| Crystal | Space group | System | Theory | Atomic volume [Å³/atom] | expt. |
|---|---|---|---|---|---|
| tetragonal Hf₂SnSiO₈ | I4̄m2 | (001) plane strained biaxially by +3% | LDA | 12.1 | - |
| tetragonal TaN | I4₁md | - | r²SCAN | 10.8 | TaN (P6/mmm): volume 11.31 Å³/atom (diffraction) |
| trigonal ordered Ga₀.₇₅Al₀.₂₅N | P3m1 | ε_[0001] = -0.8%, uniaxial | PET-OMAD-S (machine-learned potential) | 11.1 | - |
| monoclinic Nb₂WMoO₈ | C2/m | - | GGA-PBE | 11.6 | - |
| orthorhombic Ga₄PAs₂Sb | Pmm2 | - | vdW-DF | 26.2 | - |
| hexagonal TiN | P6₃/mmc | - | GFN1-xTB (tight binding) | 9.8 | TiN (Fm-3m): volume 9.49 Å³/atom (diffraction) |
| tetragonal PtOS | P4/nmm | - | r2SCAN+D3(BJ)-ATM+SOC | 12.6 | - |
| tetragonal BaPbSr₂Hf₄O₁₂ | I4/mmm | - | GGA-PBE | 14.5 | - |
| tetragonal ordered Ga₀.₅Al₀.₅P | P4̄m2 | ε_[100] = -0.75%, uniaxial | rSCAN | 20.3 | - |
| tetragonal CoAl₂ | I4/mmm | - | SevenNet-0 (machine-learned potential) | 14.8 | - |
| monoclinic CuGaBr₄ | C2/m | ε_[010] = -1%, uniaxial | SevenNet-l3i5+D3(BJ) (machine-learned potential) | 25.0 | - |
| rhombohedral ordered Ge₀.₇₅Si₀.₂₅ | R3m | (101̄0) plane strained biaxially by -1% | GFN1-xTB (tight binding) | 23.4 | - |